When ZnIn2Te4 [I-4] is calculated with BEEF-vdW, the lattice constant a is 6.293 Å and the lattice constant c is 12.704 Å. When ZnIn2Te4 (I-4) is measured, a = 6.122, c = 12.24 Å (defect chalcopyrite, 298 K).
When eta-Ni2Ti4O is calculated with revTPSS, the lattice constant a is 11.218 Å. As measured, Ni2Ti4O (Fd-3m) has a = 11.3 Å (E9_3).
When Cr2Ba3O8 [R-3m] is calculated with HSE06, the lattice constant a is 5.762 Å and the lattice constant c is 21.308 Å. Experimentally, it has a = 5.745, c = 21.388 Å (296 K, diffraction).
We ran revPBE on orthorhombic alpha-CuSCN and found that its lattice constant a is 6.862 Å, its lattice constant b is 11.098 Å and its lattice constant c is 7.394 Å. Experimentally, CuSCN (Pbca) has a = 6.662, b = 10.994, c = 7.224 Å (diffraction, on the paper's own axes).
When B20 MnSi [P213] is calculated with r2SCANh, the lattice constant a is 4.587 Å. Measurements on MnSi (P213) find a = 4.556 Å (diffraction).
We ran rev-vdW-DF2 on layered VLiO2 and found that its lattice constant a is 2.839 Å and its lattice constant c is 14.782 Å. Experimentally, it has a = 2.83, c = 14.87 Å (O3).
We ran r2SCAN+D3 on Heusler SnTiPd2 [Fm-3m] and found that its lattice constant a is 6.381 Å. Experimentally, SnTiPd2 (Fm-3m) has a = 6.335 Å (cubic MnCu2Al-type full Heusler, 300 K, powder XRD).
We ran r2SCANh on MoI2 [Cmce] and found that its lattice constant a is 16.682 Å, its lattice constant b is 12.780 Å and its lattice constant c is 12.774 Å. In experiments on it, a = 15.803, b = 12.562, c = 12.562 Å (diffraction, on the paper's own axes).
We ran rev-vdW-DF2 on hexagonal La2O2S and found that its lattice constant a is 4.043 Å and its lattice constant c is 6.926 Å. Measurements on La2O2S (P-3m1) find a = 4.04, c = 6.89 Å (Ce2O2S type).
When BaPdI4O12 [P1] is calculated with r2SCAN+D3, the lattice constant a is 5.722 Å, the lattice constant b is 7.296 Å, the lattice constant c is 8.045 Å, the cell angle α is 105.50 degrees, the cell angle β is 93.82 degrees and the cell angle γ is 112.54 degrees.
When Sr4V2O4(Se2O5)(SeO3)4 [Fdd2] is calculated with HSE06, the lattice constant a is 12.134 Å, the lattice constant b is 25.885 Å and the lattice constant c is 13.094 Å. Experimentally, it has a = 12.158, b = 25.161, c = 12.859 Å (296 K, diffraction, on the paper's own axes).
When TiCu2Rb2S4 [P42/mcm] is calculated with PBE+D3, the lattice constant a is 5.535 Å and the lattice constant c is 13.099 Å. When it is measured, a = 5.605, c = 13.154 Å (153 K, X-ray diffraction).
When Sb2O5 [C2/c] is calculated with r2SCAN+D4, the lattice constant a is 12.663 Å, the lattice constant b is 4.790 Å, the lattice constant c is 5.433 Å and the cell angle β is 103.82 degrees. When it is measured, a = 12.65, b = 4.78, c = 5.42 Å (powder, X-ray diffraction, on the paper's own axes).
When K2SiO3 [P21/c] is calculated with HSE06 (remark: it relaxed far from the starting structure), the lattice constant a is 6.270 Å, the lattice constant b is 13.203 Å, the lattice constant c is 15.790 Å and the cell angle β is 108.09 degrees.
When C15 Cr2Zr [Fd-3m] is calculated with MS2, the lattice constant a is 7.085 Å. Measurements on it find a = 7.19 Å (C15, baked, X-ray diffraction).
When zinc-blende InP is calculated with PBEsol, the lattice constant a is 5.877 Å. When it is measured, a = 5.87 Å (300 K).